Formula; Space group; Case; Functional; Remark; Result; experimental value
MgFeF6 (magnesium iron fluoride); No. 148; +1.6% biaxial strain in the (0001) plane; DFT-r2SCAN; doubtful: two programs disagree under PBEsol; "density of states within about 0.2 eV of the Fermi level 0.590 states/eV per atom; spin polarisation near the Fermi level 100 %"; -
Mg3Zn2SeTe4; No. 160; -; HISS+SOC; -; calculated band gap 1.68 eV; -
BaSc2S2Se2; No. 66; -; r2SCAN0; -; calculated smallest direct gap 4.511 eV; -
Fr2Au6SeS3; No. 8; -; r2SCAN0; doubtful: it includes the strain energy of another functional's geometry; energy of mixing from FrAu3Se2 and FrAu3S2 in the P-3m1 structure 1.691 meV/atom; -
BaSrAu2Si4P6; No. 6; -; DFT-r2SCAN; -; "hole mass (harmonic mean over directions) 0.402 m_e; highest zone-centre vibration of the computed cell 505.0 cm⁻¹; energy of mixing from BaAuSi2P3 and SrAuSi2P3 in the P21/m structure 2.576 meV/atom"; -
intermetallic LuZn2In; No. 225; -; DFT (LDA); -; energy of formation -0.26 eV per atom; -
germanium diselenide; No. 186; -; r2SCAN+rVV10; -; "lattice constant a 3.597 Å; lattice constant c 12.26 Å; density 5.575 g/cm³; mean distance to the nearest neighbour 2.557 Å; shortest distance from Se to its first shell of neighbours 2.557 Å; longest distance from Se to its first shell of neighbours 2.559 Å"; GeSe2 (amorphous): density 4.16 g/cm³ (293 K)
calcium titanate; No. 161; -; rigid-ion Morse (force field); doubtful; volume 11.3 Å³ per atom; CaTiO3 (Pnma): volume 11.18 Å³/atom (diffraction)
Sc3RuLiAg; I4/mmm; -; PET-OMat-S (machine-learned potential); -; bulk modulus 68 GPa; -
MgHg4S5; I-4m2; -; PET-MAD-S 1.6 (machine-learned potential); -; "elastic constant C44 20.76 GPa; Poisson's ratio (Hill average) 0.386; longitudinal speed of sound in a polycrystal 3.363 km/s; transverse speed of sound in a polycrystal 1.449 km/s; elastic Debye temperature 165.8 K"; -
Ta3Nb3As3Sb2P; No. 5; -; DFT-PBEsol; -; energy of formation -0.49 eV per atom; -
Ca2InCuP2 (calcium indium copper phosphide); No. 187; -; DFT (LDA); -; energy of formation -0.57 eV per atom; -
intermetallic Ta8MnMo; No. 2; -; DFT-r2SCAN; without LO-TO splitting; top optical phonon 248 cm⁻¹; -
Sr3Co2O6 (strontium cobalt oxide); No. 139; -; DFT-r2SCAN; -; volume 13.2 Å³ per atom; -
lead metavanadate; No. 21; -; DFT-HSE06; -; calculated band gap 3.69 eV; PbV2O6 (Pnma): band gap 2.6 eV
CdHgS2 (cadmium mercury sulfide); No. 26; -; SOGGA11; doubtful; "mean electronic relative permittivity 6.072; long-wavelength refractive index (mean over directions) 2.464"; -
CdAu2F8; C2/m; -; r2SCAN+rVV10; -; energy of formation -1.55 eV per atom; -
CaBiBS4; No. 12; -; DFT-PBEsol; -; volume 22.5 Å³ per atom; -
LaAl2Si2 (lanthanum aluminum silicide); No. 164; -; DFT-HSE06; -; energy of formation -0.47 eV per atom; -
α-beryllium sulfate; -; at 1.5 GPa; AM05; -; volume 11.6 Å³ per atom; BeSO4 (I-4) at ambient pressure: volume 11.59 Å³/atom (diffraction)
intermetallic Sr2CuAl; No. 160; -; MACE-MPA-0 (machine-learned potential); -; "shear modulus (Hill average) 9.58 GPa; Young's modulus (Hill average) 24.67 GPa; elastic constant C11 36.80 GPa; elastic constant C12 14.50 GPa; elastic constant C13 10.99 GPa; elastic constant C33 29.41 GPa"; -
AuSi2P3; No. 44; -; MACE-MPA-0 (machine-learned potential); -; bulk modulus 89 GPa; -
CuCl3; C2/m; -3.6% uniaxial strain along [001], other dimensions held; r2SCAN+D3(BJ); -; "highest zone-centre vibration of the computed cell 302.7 cm⁻¹; largest spin moment on one atom 0.778 μB; energy relative to the unstrained cell 2.768 meV/atom; uniaxial stress, positive in tension -1.239 GPa"; -
CsIn2ClBr2; No. 139; -; DD-PBE0; -; calculated smallest direct gap 3.430 eV; -